First-principles data

[DFT (LDA)] baddeleyite-type TaNO: calculated smallest direct gap = 2.079 eV [lab value: smallest direct gap = 2.67 eV (powder, optical)]
[DFT-HSE06] Pb2SrTl2Se4 (C2/m), on the lattice of Cs2SrPb2Se4: calculated smallest direct gap = 2.046 eV
[r2SCAN0] CuAgSr2As2 (P-6m2): calculated smallest direct gap = 1.541 eV
[DFT-HSE06] HfSH2 (R3m): calculated smallest direct gap = 1.186 eV